First-principles data

Al₃Cu₆SrBa₂ in No. 12 | r²SCAN+D3(BJ)-ATM | volume per atom: 22.0 Å³/atom
SrHfNiAs2 in I-4m2 | vdW-DF2 | volume per atom: 23.6 Å³/atom
LaCoO3 in R-3c | r²SCAN+rVV10 | volume per atom: 10.9 Å³/atom; vs experiment: LaCoO3 (Pm-3m): volume 11.15 Å³/atom (diffraction)
Zn₃YSb₃ in No. 194 | SevenNet-0 (machine-learned potential) | volume per atom: 26.9 Å³/atom
CuAgBa₂ in No. 160 | hybrid DFT (HSE06) | volume per atom: 40.3 Å³/atom
AlInPAs in No. 156, pressure: 1 GPa | DFT (r2SCAN) | volume per atom: 23.9 Å³/atom
Sn₅C in No. 187 | r²SCAN+SOC | volume per atom: 28.5 Å³/atom
BaSrNi2Si2 in P4mm | vdW-DF3-opt2 | volume per atom: 24.3 Å³/atom
WPtSrO₆ in No. 149 | PET-OMat-S (machine-learned potential) | volume per atom: 14.7 Å³/atom
Hg₃MgSe₄ in No. 221 | PET-OMat-S (machine-learned potential) | volume per atom: 23.8 Å³/atom
CdAuCuSiTe₄ in No. 82 | r²SCAN+rVV10 | volume per atom: 28.9 Å³/atom
ZrHgCu₂Se₂Te₂ in No. 42, -1% (100) biaxial strain | PET-OMat-S (machine-learned potential) | volume per atom: 27.6 Å³/atom
AuLa₂CaSr in No. 123 | r²SCAN+SOC | volume per atom: 41.5 Å³/atom
InCd₂Pd₉ in No. 164 | PET-MAD-S 1.6 (machine-learned potential) | volume per atom: 15.9 Å³/atom
AuCoBa₂N in No. 123, pressure: 1.5 GPa | PET-OMat-S (machine-learned potential) | volume per atom: 23.6 Å³/atom
MoHfTa₂P₄ in No. 156 | hybrid DFT (HSE06) | volume per atom: 15.8 Å³/atom
InSc₃O₆ in No. 148 | r²SCAN+D3(BJ) | volume per atom: 12.2 Å³/atom
Mo₂PbSrO₈ in No. 82 | PET-OMat-S (machine-learned potential) | volume per atom: 15.3 Å³/atom
Bi₂Sc₃ in No. 166 | r²SCAN-L | volume per atom: 27.0 Å³/atom
HfPd2 in I4/mmm | DFT (PBEsol) | volume per atom: 16.5 Å³/atom
Al₃In₂P₅ in No. 119 | DFT-LDA | volume per atom: 21.9 Å³/atom
InCrHf₂ in No. 123, uniaxial strain ε = +1.6% along [100] | HSE03+SOC | volume per atom: 19.2 Å³/atom
SnLiCo₂ in No. 225 | rMS-RPBEl | volume per atom: 12.8 Å³/atom
Sn₂HfS₆ in No. 148, pressure: 1.5 GPa | r²SCAN+D3(BJ) | volume per atom: 22.1 Å³/atom
IrSrGe₂ in No. 166, +0.75% (0001) biaxial strain | DFT (r2SCAN) | volume per atom: 21.4 Å³/atom
Ga₂Al₂As₃Bi in No. 42 | WC | volume per atom: 25.2 Å³/atom
Mo₂WSSe₅ in No. 8 | rev-vdW-DF2 | volume per atom: 20.6 Å³/atom
Al₄TeSeS₂ in No. 160, pressure: 4 GPa | r²SCAN+D3(BJ) | volume per atom: 22.5 Å³/atom
Cd₂KRbAs₂ in No. 99 | DFT (PBEsol) | volume per atom: 27.8 Å³/atom
YLiS₂ in No. 141, -0.8% (001) biaxial strain | mBEEF | volume per atom: 20.5 Å³/atom
AuPd₄ in No. 71, +1% (010) biaxial strain | DFT (r2SCAN) | volume per atom: 15.5 Å³/atom
Al₄CO₄ in No. 36, uniaxial strain ε = +2% along [010] | PET-MAD-S 1.6 (machine-learned potential) | volume per atom: 12.5 Å³/atom; vs experiment: unstrained Al4CO4 (Cmc21): volume 12.46 Å³/atom (diffraction)